CuAgB2O4 (C2) / r2SCAN+rVV10 / volume 11.2 Å³ per atom
anti-Ruddlesden-Popper Na4OI2 / r2SCAN meta-GGA / volume 24.5 Å³ per atom [measured: volume = 25.03 Å³/atom (diffraction)]